First-principles data

Within Stillinger-Weber (force field), Hg2TeSe (P3m1) (4 + 4 superlattice) is found to have a mean atomic volume of 30.8 Å3/atom.

tetragonal Al4 Sr1 (I4/mmm) was studied in AM05 (remark: doubtful: it includes the strain energy of another functional's geometry), where its E_form equals -0.18 eV atom⁻¹.

Within PBE+D3(BJ), a 2D sheet of Ga1 In2 Se4 (bilayer, 0° twist, Se atop Se) is found to have a unit-cell parameter a of 4.075 Å, a nearest-neighbor distance averaged over all atoms of 2.580 Å, a thickness between the outermost atoms of 24.42 Å and a center-to-center interlayer distance of 14.09 Å.

A 2D sheet of Bi2 Pb1 Te4 (bilayer, 0° twist, Te atop Te) was studied in r²SCAN+rVV10, where its ionization potential (IP) equals 5.49 eV.

A 2D sheet of Sb2 Sn1 Te4 (bilayer, parallel stacking, Te over Sb) was studied in DFT (PBE), where its ionization potential (IP) equals 4.69 eV.

Within DFT (PBE), Ni2GaAl (P4/mmm) is found to have a near-Fermi-level density of states (DOS, window half-width ≈ 0.4 eV) of 0.447 states/eV per atom.

trigonal Al1 B1 Sb2 (P3m1) was studied in PET-OMat-S (machine-learned potential), where its E_form equals 0.32 eV atom⁻¹.

Within DFT (PBEsol), trigonal Pb1 S1 Se1 Sn1 (P3m1) (4/4 superlattice) is found to have a mean atomic volume of 26.8 Å3/atom.

orthorhombic Mo2 P4 Ta1 W1 (Pmm2) was studied in DFT (PBE), where its mean atomic volume equals 14.9 Å3/atom.

Within LAK, orthorhombic Hf1 O4 V1 (Cmmm) (1/1 superlattice) is found to have a magnetization M of 0.17 μB/atom.

tetragonal Mo1 O6 W1 (P4mm) (1/1 superlattice) was studied in DFT-LDA, where its mean atomic volume equals 13.6 Å3/atom.

orthorhombic Hf1 Mo1 Si4 Ti1 W1 (Pmm2) (1/1 superlattice) was studied in DFT (PBE), where its near-Fermi-level density of states (DOS, window half-width ≈ 0.4 eV) equals 0.456 states/eV per atom.

Within r2SCAN meta-GGA, Al2Ga2N2PAs (P1) (2 + 2 superlattice) is found to have a near-Fermi-level density of states (DOS, window half-width ≈ 0.4 eV) of 0.088 states/eV per atom.

Within SevenNet-l3i5 (machine-learned potential), triclinic La1 Nb1 O8 Sc1 Ta1 (P1) (2/2 superlattice) is found to have a mean atomic volume of 12.8 Å3/atom.

monoclinic Pd1 Sn1 Te2 (P21/m) was studied in PET-OMAD-S (machine-learned potential), where its Hill shear modulus equals 13.93 GPa, its Hill Young's modulus EH equals 37.19 GPa and its maximum zone-centre vibrational frequency of the computational cell equals 206.6 1/cm.

Within MACE-MPA-0 (machine-learned potential), AgAuCuIn (Pmm2) (1 + 1 superlattice) is found to have a Hill shear modulus of 19.49 GPa, a Hill Young's modulus EH of 54.20 GPa, a Voigt-Reuss-Hill Poisson ratio ν_VRH of 0.391, a longitudinal wave velocity of the polycrystalline aggregate of 3.098 km s⁻¹, a polycrystalline shear wave velocity of 1.313 km s⁻¹ and a ΘD (elastic) of 169.4 K.

wurtzite GaSb (P63mc) was studied in DFT (PBEsol) (remark: doubtful: the gap is so narrow that the bands may be crossed or inverted), where its calculated band gap Eg equals 0.08 eV. In the lab, GaSb (P63mc) shows a band gap of 0.84 eV (nanostructure, monochromated valence EELS onset).

trigonal Cu2 Ir1 Ni1 (P3m1) was studied in PET-OMat-S (machine-learned potential), where its bulk modulus B equals 191 GPa.

A 2D sheet of S1 Sb2 Se1 Te1 (bilayer, parallel stacking, Te over Sb) was studied in r²SCAN+D3(BJ) (remark: doubtful), where its ionization potential (IP) equals 5.93 eV.

Within DFT-LDA, CdHgO2 (P4/mmm) (1 + 1 superlattice) (remark: doubtful: the average over energy may be far from the value at the Fermi level itself, and can even change the other way) is found to have a near-Fermi-level density of states (DOS, window half-width ≈ 0.4 eV) of 0.130 states/eV per atom.

trigonal Mn1 N1 P1 Sn1 (P3m1) was studied in DFT (PBEsol), where its unit-cell parameter a equals 3.321 Å, its unit cell dimension c equals 6.722 Å, its mass density equals 5.655 g/cc, its nearest-neighbor distance averaged over all atoms equals 2.037 Å and its mean shortest distance from Mn to any other atom equals 1.894 Å.

A sheet of Al2SeS was studied in BLYP+D3 (remark: doubtful), where its ionization potential (IP) equals 5.68 eV.

Within DFT (PBEsol), HfZrVN3 (P3m1) (remark: doubtful) is found to have a near-Fermi-level density of states (DOS, window half-width ≈ 0.4 eV) of 0.541 states/eV per atom.

A 2D sheet of Cr2 Se2 Te1 was studied in rev-vdW-DF2, where its maximum local spin moment equals 2.993 Bohr magnetons.